First-principles data

revPBE predicts that body-centered cubic elemental silver has a cell volume per atom of 18.8 Å³ per atom. As measured, Ag (Fm-3m) has a volume of 16.87 Å³/atom (diffraction). PBEsol predicts that tetragonal La2TiGaO6 (P4/mmm, no. 123) has a cell volume per atom of 11.8 Å³ per atom. PBEsol gives orthorhombic BaTeF6 (Fdd2, no. 43) a cell volume per atom of 15.8 Å³ per atom. In the lab, BaTeF6 (Fdd2) shows a volume of 16.11 Å³/atom (diffraction). PBEsol+D3(BJ) predicts that trigonal Na2LiF3 (P-3m1, no. 164) (ε_biax = -2% in the (0001) plane) has a cell volume per atom of 10.2 Å³ per atom. rev-vdW-DF2 gives Ga4GeTe7 (P-3m1) a cell volume per atom of 26.9 Å³ per atom. LDA gives rhombohedral Ge2C3 (R3m, no. 160) a cell volume per atom of 10.7 Å³ per atom. PBEsol gives tetragonal Cd2MgSe3 (I-4m2, no. 119) a cell volume per atom of 27.5 Å³ per atom. PBE gives B2 PtAl (Pm-3m, no. 221) a cell volume per atom of 14.8 Å³ per atom. PBE gives bcc potassium metal (remark: doubtful) a cell volume per atom of 73.7 Å³ per atom. Measurements on it find a volume of 75.62 Å³/atom (diffraction). MACE-MPA-0 (machine-learned potential) predicts that rhombohedral Hf3Nb2C5 (R-3m, no. 166) (ε_biax = +1.6% in the (0001) plane) has a cell volume per atom of 12.3 Å³ per atom. PBEsol gives tetragonal RbSr3AsSe2 (P4/mmm, no. 123) a cell volume per atom of 35.7 Å³ per atom. r2SCAN predicts that hexagonal ordered Hg0.5Zn0.5Se (P6_3mc, no. 186) has a cell volume per atom of 26.0 Å³ per atom. PBEsol predicts that tetragonal Sr2CaMoO6 (I4/m, no. 87) has a cell volume per atom of 13.6 Å³ per atom. In the lab, Sr2CaMoO6 (P21/c) shows a volume of 13.79 Å³/atom (diffraction). EAM (force field) gives cubic PtFe (Pm-3m, no. 221) (remark: not the ground state) a cell volume per atom of 12.3 Å³ per atom. When PtFe (P4/mmm) is measured, the volume is 13.70 Å³/atom (diffraction). LDA predicts that monoclinic B2NAs (Pm, no. 6) has a cell volume per atom of 9.9 Å³ per atom. PBE gives trigonal Zr2NbN3 (P-3m1, no. 164) (ε_biax = +3.6% in the (11-20) plane) a cell volume per atom of 12.2 Å³ per atom. PBEsol predicts that rhombohedral FeNi (R-3m, no. 166) has a cell volume per atom of 10.8 Å³ per atom. In the lab, FeNi (P4/mmm) shows a volume of 11.49 Å³/atom (diffraction). SevenNet-l3i5 (machine-learned potential) predicts that cubic CuGa5Se8 (F-43m, no. 216) has a cell volume per atom of 22.4 Å³ per atom. r2SCAN predicts that monoclinic PtCu5 (C2/m, no. 12) has a cell volume per atom of 12.2 Å³ per atom. PBE+D4 predicts that Ga4Al3N4Sb3 (Cm) has a cell volume per atom of 16.6 Å³ per atom. MACE-MPA-0 (machine-learned potential) gives B2 TaRu (Pm-3m) a cell volume per atom of 15.9 Å³ per atom. When it is measured, the volume is 16.19 Å³/atom (diffraction). LDA predicts that monoclinic CoCuTe4 (P2_1/c, no. 14) (ε_biax = +3% in the (001) plane) has a cell volume per atom of 22.0 Å³ per atom. r2SCAN predicts that trigonal PbHgSTe (P3m1, no. 156) has a cell volume per atom of 35.0 Å³ per atom. r2SCAN predicts that tetragonal Sc2Ru3Cu3C2 (P-4m2, no. 115) has a cell volume per atom of 12.9 Å³ per atom. PBE gives tetragonal ordered TiGa0.5Al0.5 (P4/mmm, no. 123) (ε_biax = +0.75% in the (001) plane) a cell volume per atom of 16.1 Å³ per atom. LDA gives tetragonal CrMn2GaN (P4/mmm, no. 123) (P4/mmm-type order, 67% pairs of dissimilar atoms) a cell volume per atom of 10.2 Å³ per atom. SevenNet-l3i5 (machine-learned potential) gives monoclinic PtPdSi2 (P2_1/m, no. 11) a cell volume per atom of 15.3 Å³ per atom. PET-OMat-S (machine-learned potential) predicts that orthorhombic SrSnS3 (Amm2, no. 38) has a cell volume per atom of 25.6 Å³ per atom. PBEsol predicts that HfZrN2 (Fdd2) has a cell volume per atom of 11.6 Å³ per atom. PET-OMat-S (machine-learned potential) gives FeNi2 (I4/mmm) a cell volume per atom of 11.0 Å³ per atom. PET-MAD-S 1.6 (machine-learned potential) gives antiperovskite Sc3InN (Pm-3m) a cell volume per atom of 17.7 Å³ per atom. Experiment gives it a volume of 17.60 Å³/atom (diffraction). PBEsol predicts that rock-salt SrO (Fm-3m) (+2% uniaxial strain along [001]) has a cell volume per atom of 17.1 Å³ per atom. In the lab, unstrained SrO (Fm-3m) shows a volume of 17.19 Å³/atom (298 K, diffraction).